{"compound": "indium telluride InTe", "space_group": "P6₃/mmc", "system": "-2.4% isotropic strain within the (0001) plane", "method": "HSE06@PBE", "calculated smallest direct gap [eV]": 1.322, "expt.": "InTe (P63/mmc): band gap 1.8 eV (film, 2 layers, scanning tunnelling spectroscopy)"}
{"compound": "ZrTiSi4", "space_group": "Amm2", "system": "+2.4% biaxial strain in the (001) plane", "method": "DFT-PBEsol", "density of states within about 0.2 eV of the Fermi level [states/eV per atom]": 0.269, "energy relative to the unstrained cell [meV/atom]": 16.76, "mean in-plane stress, positive in tension [GPa]": 7.057}
{"compound": "TiRuO4", "space_group": "Pmn21", "system": "-2.25% uniaxial strain along [001]", "method": "DFT-PBE", "magnetic moment [μB/atom]": 0.02}
{"compound": "MgZnSi₂O₆", "space_group": "R3", "method": "SevenNet-l3i5 (machine-learned potential)", "remark": "without LO-TO splitting", "highest zone-center phonon [cm-1]": 749}
{"compound": "cadmium mercury zinc sulfide CdHgZnS₃", "space_group": "P3m1", "method": "DFT-PBE", "electron effective mass [m_e]": 0.08}
{"compound": "Pt7Ge2Si2", "space_group": "P3m1", "method": "DFT (LDA)", "density [g/cm³]": 15.06, "mean distance to the nearest neighbour [Å]": 2.432, "lattice constant a [Å]": 3.913, "lattice constant c [Å]": 13.03, "mean distance from the Pt site to its first shell of neighbours [Å]": 2.868}
{"compound": "Ruddlesden-Popper Sr₂ZrO₄", "space_group": "I4/mmm", "system": "+1.6% isotropic strain within the (001) plane", "method": "PET-MAD-S 1.6 (machine-learned potential)", "volume [Å³/atom]": 15.8}
{"compound": "MoSb", "space_group": "Pm-3m", "method": "DFT (r2SCAN)", "elastic constant C44 [GPa]": 88.42, "Poisson's ratio (Hill average)": 0.276, "longitudinal speed of sound in a polycrystal [km/s]": 5.421, "transverse speed of sound in a polycrystal [km/s]": 3.016, "elastic Debye temperature [K]": 381.3}
{"compound": "ordered MnS₀.₈Se₀.₂", "space_group": "R3m", "method": "LAK", "largest spin moment on one atom [μB]": 4.469}
{"compound": "SrCaMn2O6", "space_group": "Fm-3m", "method": "DFT-PBEsol", "remark": "not the ground state", "density [g/cm³]": 5.223, "mean distance to the nearest neighbour [Å]": 2.034, "lattice constant a [Å]": 7.514, "mean distance from the Mn site to its 6 nearest neighbours [Å]": 1.878}
{"compound": "CuAlO2", "space_group": "R-3m", "method": "DFT-PBE", "volume [Å³/atom]": 9.7, "expt.": "volume 10.04 Å³/atom (diffraction)"}
{"compound": "vanadium cobalt germanide VCoGe", "space_group": "P6₃/mmc", "method": "DFT-PBEsol", "density [g/cm³]": 8.359, "mean distance to the nearest neighbour [Å]": 2.409, "lattice constant a [Å]": 4.079, "lattice constant c [Å]": 5.033, "mean distance from the V site to its 14 nearest neighbours [Å]": 2.648}
{"compound": "sodium silver selenide NaAgSe", "space_group": "P4/nmm", "method": "r2SCAN+rVV10", "electron effective mass [m_e]": 0.11}
{"compound": "lithium platinum hydride Li₂PtH₄", "space_group": "I4/mmm", "method": "DFT-PBE", "hole mass (harmonic mean over directions) [m_e]": 1.255, "shear modulus (Hill average) [GPa]": 16.06, "Young's modulus (Hill average) [GPa]": 40.94, "elastic constant C11 [GPa]": 80.08, "elastic constant C12 [GPa]": 6.84}
{"compound": "ordered In₀.₅Al₀.₅N", "space_group": "P3m1", "method": "DFT (LDA)", "electron effective mass [m_e]": 0.15}
{"compound": "gold indium oxide AuInO₃", "space_group": "C2/c", "system": "-2% isotropic strain within the (010) plane", "method": "DFT-PBE", "remark": "doubtful", "mean distance to the nearest neighbour [Å]": 2.047}
{"compound": "cubic LaOF", "space_group": "F4̄3m", "method": "PET-OMAD-S+D3(BJ) (machine-learned potential)", "bulk modulus [GPa]": 217}
{"compound": "PbFCl", "space_group": "P6₃/mmc", "system": "+1% [0001] uniaxial strain, lateral dimensions fixed", "method": "hybrid DFT (HSE06)", "calculated smallest direct gap [eV]": 4.627, "expt.": "unstrained PbFCl (P4/nmm): optical gap 4.59 eV (single crystal, transmission edge)"}
{"compound": "Cu₉In₂Sn intermetallic", "space_group": "P3̄m1", "method": "WC", "volume [Å³/atom]": 13.8}
{"compound": "Zr2HfSiO8", "space_group": "Cmmm", "method": "LAK", "remark": "doubtful: it includes the strain energy of another functional's geometry", "formation energy [eV/atom]": -3.46}
{"compound": "hafnium titanium nitride HfTi₂N₃", "space_group": "C2/m", "system": "-3% isotropic strain within the (001) plane", "method": "PET-OMat-S (machine-learned potential)", "volume [Å³/atom]": 10.0}
{"compound": "SiSe₂", "space_group": "I4̄2d", "method": "PET-OMat-S (machine-learned potential)", "volume [Å³/atom]": 27.8, "expt.": "SiSe2 (Ibam): volume 28.25 Å³/atom (diffraction)"}
{"compound": "manganese gallium oxide MnGa₂O₄", "space_group": "Fd3̄m", "method": "revPBE", "magnetic moment [μB/atom]": 0.00}
{"compound": "Ge4Si", "space_group": "Imma", "method": "DFT-PBEsol", "volume [Å³/atom]": 22.2}
{"compound": "GaAlN2", "space_group": "Cm", "system": "+1% biaxial strain in the (100) plane", "method": "DFT-PBEsol", "longest distance from N to its first shell of neighbours [Å]": 1.968, "strain normal to the (100) plane [%]": -0.739}
{"compound": "ordered W₀.₅Mo₀.₅O₃", "space_group": "P4cc", "system": "-1.6% isotropic strain within the (001) plane", "method": "DFT-PBEsol", "strain normal to the (001) plane [%]": 0.722}
{"compound": "Sn2GeSi3N8", "space_group": "Pm", "system": "+1% biaxial strain in the (001) plane", "method": "DFT-PBEsol", "volume [Å³/atom]": 12.8}
{"compound": "Si-II", "method": "rSCAN", "volume [Å³/atom]": 15.2, "expt.": "Si (Fd-3m): volume 20.02 Å³/atom (diffraction)"}
{"compound": "hafnium titanium molybdenum nitride HfTiMo₂N₄", "space_group": "Pmm2", "method": "SevenNet-0 (machine-learned potential)", "formation energy [eV/atom]": -0.96}
{"compound": "rhombohedral Sb", "system": "-2% isotropic strain within the (0001) plane", "method": "PBE+SOC", "mean Fermi velocity [10⁵ m/s]": 6.153}
{"compound": "Hg₆SeTe₅", "space_group": "P3̄m1", "method": "DFT-PBE", "volume [Å³/atom]": 28.0}
{"compound": "NaPb₃ intermetallic", "space_group": "P4/mmm", "system": "-0.75% isotropic strain within the (110) plane", "method": "DFT (r2SCAN)", "volume [Å³/atom]": 29.1, "expt.": "unstrained NaPb3 (Pm-3m): volume 28.93 Å³/atom (diffraction)"}